DFT results

monoclinic ZrO₂ (P2₁/c) | r2SCAN | calculated min. direct gap 4.202 eV; vs observed: smallest direct gap = 5.3 eV (monoclinic, electron energy loss spectroscopy)
Ga₂AlNP₂ (Imm2), pressure: 10 GPa | PBE | lattice parameter a 3.564 Å | unit-cell parameter b 3.610 Å | c-axis length 14.67 Å | mass density 4.265 g/cm³ | average nearest-neighbour interatomic distance 2.123 Å | distance from phosphorus to the closest atom in its first coordination shell 2.257 Å